Crystal & Symmetry & System & Theory & Electron affinity χ [eV] & expt. \\
\hline
vacancy-ordered double perovskite Cs₂SnCl₆ & - & (111) slab, 6.2 Å film & GGA-PBE & 4.03 & - \\
LiI & P63mc & (10-10) surface, 4.0 Å film & PBE+D2 & 1.87 & LiI (Fm-3m): electron affinity 1.4 eV \\
CuPt-ordered InAlP2 & R3m & (11-20) surface, 8.1 Å film & GGA-PBE & 4.03 & - \\
zircon-type ZrSiO₄ & - & (110) slab, 7.0 Å film & GGA-PBE & 3.46 & - \\
HfO2 & Pca21 & (100) surface, 7.8 Å film & HSE06@PBE & 2.64 & HfO2 (phase not stated): electron affinity 2.5 eV \\
rhombohedral GaP & R3̄m & (112̄0) slab, 7.8 Å film & PBE+D3(BJ) & 4.16 & GaP (F-43m): electron affinity 4 eV (300 K) \\
CuPt-ordered GaAlAs2 & R3m & (11-20) surface, 8.0 Å film & GGA-PBE & 4.13 & - \\
hexagonal NaBaP & P6̄2m & (101̄0) slab, 20.4 Å film & GGA-PBE & 1.75 & - \\
altaite (PbTe) & - & (001) slab, 16.1 Å film & HSEsol & 3.76 & PbTe (Fm-3m): electron affinity 4.6 eV (photoemission) \\
rhombohedral BiSbSe₂Te & R3m & isolated sheet, 1 layer & r2SCAN+D3(BJ) & 4.63 & - \\
trigonal GaAl₅N₆ & P31m & (101̄0) slab, 14.1 Å film & GGA-PBE & 2.96 & - \\
rhombohedral WTe₂ & R3m & isolated sheet, 1 layer & PBE0@PBE & 3.02 & - \\
InSbTe3 & - & sheet & r²SCAN & 5.03 & - \\
rocksalt TlBr & - & (001) slab, 10.2 Å film & r2SCAN+SOC & 3.11 & - \\
GaAlP2 & I-42d & (110) surface, 9.6 Å film & HSE06@PBE & 4.32 & - \\
M-YNbO₄ & - & (010) slab, 10.9 Å film & r2SCAN+D3(BJ)-ATM & 3.46 & - \\